First-principles data

- NbNaO<sub>3</sub> (P4mm): PET-OMat-S (machine-learned potential) atomic volume 13.2 Å³ per atom; vs experimental value: NbNaO3 (Pbcm): volume = 11.88 Å³/atom (diffraction)
- Sc<sub>2</sub>AsO<sub>2</sub> (I4/mmm): r2SCAN atomic volume 15.3 Å³ per atom
- Sn<sub>3</sub>CdZnO<sub>8</sub> (Cm): PBEsol atomic volume 13.0 Å³ per atom
- Sc<sub>2</sub>S<sub>2</sub>Se (Immm), +2% [001] uniaxial strain: r2SCAN atomic volume 23.2 Å³ per atom
- Al<sub>2</sub>RhNi (P4/mmm): PET-OMat-S (machine-learned potential) atomic volume 12.9 Å³ per atom
- PtNbSi (P6<sub>3</sub>mc): HSE12 atomic volume 15.3 Å³ per atom; vs experimental value: PtNbSi (Pnma): volume = 15.00 Å³/atom (diffraction)
- Na3AuC4N4 (R3c): r2SCAN atomic volume 16.2 Å³ per atom
- SiSe2 (Ibam), at 8 GPa: r2SCAN+D3(BJ) atomic volume 21.6 Å³ per atom; vs experimental value: SiSe2 (Ibam) at ambient pressure: volume = 28.25 Å³/atom (diffraction)
- VNb<sub>2</sub>Si<sub>2</sub> (P4/mbm): SevenNet-0 (machine-learned potential) atomic volume 15.1 Å³ per atom
- CdGeN2 (I-4m2): HSE06 atomic volume 20.7 Å³ per atom
- Sr<sub>2</sub>La<sub>2</sub>S<sub>3</sub>OCl<sub>2</sub> (Pm): r2SCAN atomic volume 36.9 Å³ per atom
- YFeOSe2 (C2/m): HSE06 (remark: doubtful: the cell isn't fully relaxed) atomic volume 17.3 Å³ per atom
- ordered Sn<sub>0.25</sub>Ge<sub>0.75</sub>O<sub>2</sub> (Immm): PET-OMat-S (machine-learned potential) atomic volume 10.5 Å³ per atom
- ordered W<sub>0.5</sub>Mo<sub>0.5</sub>Se<sub>2</sub> (Cm), P = 6 GPa: PET-OMAD-S+D3(BJ) (machine-learned potential) atomic volume 17.5 Å³ per atom
- ordered Mg<sub>0.25</sub>Cd<sub>0.75</sub>S (P3m1): vdW-DF-cx atomic volume 24.5 Å³ per atom
- NiSc<sub>2</sub>Mg<sub>2</sub> (I4/mmm), biaxial ε<sub>∥</sub> = +2%, (001) plane: LDA atomic volume 19.3 Å³ per atom